Computed values

| crystal | symmetry | case | method | remark | cell volume per atom [Å³ per atom] | experiment |
|---|---|---|---|---|---|---|
| L10 AuCu | P4/mmm | - | DFT (PBE) | - | 15.0 | volume 14.39 Å³/atom (diffraction) |
| Ga2AlSb3 | Imm2 | at 4.5 GPa | PBE+D3(BJ) | - | 27.2 | - |
| Ba3ZrTi2O9 | Pmm2 | +1% uniaxial strain along [001] | rigid-ion Morse (force field) | doubtful | 13.6 | - |
| Li2TaNbO6 | R3 | biaxial ε∥ = -1%, (0001) plane | DFT (PBEsol) | - | 10.9 | - |
| Hf4CN3 | Pm-3m | - | DFT (PBEsol) | - | 11.7 | - |
| BaAl2SnO6 | R32 | - | DFT (PBE) | - | 11.5 | - |
| CoCuSn2 | P-6m2 | -2% uniaxial strain parallel to [11-20] | DFT (PBE) | - | 18.1 | - |
| Na5InSe2S2 | P21 | - | PET-OMat-S (machine-learned potential) | - | 25.7 | - |
| Ir2NiCu3 | P-3m1 | - | DFT (PBE) | - | 12.9 | - |
| ScNbO4 | P-4m2 | - | r2SCAN meta-GGA | - | 10.6 | - |
| cubic Laves phase SrPd2 | - | - | DFT (PBE) | - | 20.8 | volume 19.77 Å³/atom (diffraction) |
| FeNi3B2 | Fmm2 | -0.75% biaxial strain in the (100) plane | PET-OMat-S (machine-learned potential) | - | 8.7 | - |